Calculated properties

Compound  Symmetry  Case  expt.  Functional  Remark  Result
Pt3S3TeSe2  #8  biaxial ε∥ = +0.8%, (001) plane  -  WC  -  density of states within about 0.2 eV of the Fermi level 0.164 states/eV per atom
Al5RhZr  #123  biaxial ε∥ = -2.4%, (100) plane  -  vdW-DF3-opt2  -  density of states within about 0.2 eV of the Fermi level 0.328 states/eV per atom; energy relative to the unstrained cell 17.48 meV/atom; mean in-plane stress, positive in tension -7.035 GPa
Al  #191  -  -  DFT-r2SCAN  -  density of states within about 0.2 eV of the Fermi level 0.384 states/eV per atom; mean Fermi velocity 15.00 10⁵ m/s; elastic constant C11 119.2 GPa; elastic constant C12 81.90 GPa; elastic constant C13 40.36 GPa; elastic constant C33 169.6 GPa
ScLu3Ge4  #8  -  -  HSE12  -  computed band gap 0.00 eV
W2NbSe6  Cm  -  -  rev-vdW-DF2  -  energy of formation -0.65 eV per atom
Li2RuO3  C2/c  C2 order with 56% unlike pairs  -  MACE-MPA-0 (machine-learned potential)  -  energy of formation -1.62 eV per atom
MgMoO4  P4/nbm  -  MgMoO4 (C2/m): band gap 4.97 eV (single crystal, optical absorption edge)  DFT-HSE06  -  computed smallest direct gap 3.449 eV; median energy of the optical transitions 8.192 eV
GaNi2Pt  #119  -  -  DFT (LDA)  doubtful: it includes the strain energy of another functional's geometry  energy of formation -0.37 eV per atom
AlCs3F6  #139  -  -  DFT-PBEsol  -  computed band gap 5.76 eV
CdPbS2  #123  -  -  DFT-HSE06  -  computed band gap 0.00 eV
CaMgMo2N6  P1  -2% biaxial strain in the (010) plane  -  PET-OMAD-S (machine-learned potential)  -  energy relative to the unstrained cell 4.480 meV/atom; mean in-plane stress, positive in tension -2.648 GPa
NiCoTi6  #187  -  -  DFT-r2SCAN  -  density of states within about 0.2 eV of the Fermi level 1.346 states/eV per atom
OsRb3O4  #139  -  -  DFT-r2SCAN  -  net moment 0.12 μB per atom
AgCuBr6  P312  -  -  DFT-r2SCAN  -  density of states within about 0.2 eV of the Fermi level 1.329 states/eV per atom
LaCa2AsO6  #14  -  -  DFT-PBEsol  -  computed smallest direct gap 3.339 eV
Cu3Nb2  #139  -  -  DFT (LDA)  doubtful: it includes the strain energy of another functional's geometry  energy of formation 0.20 eV per atom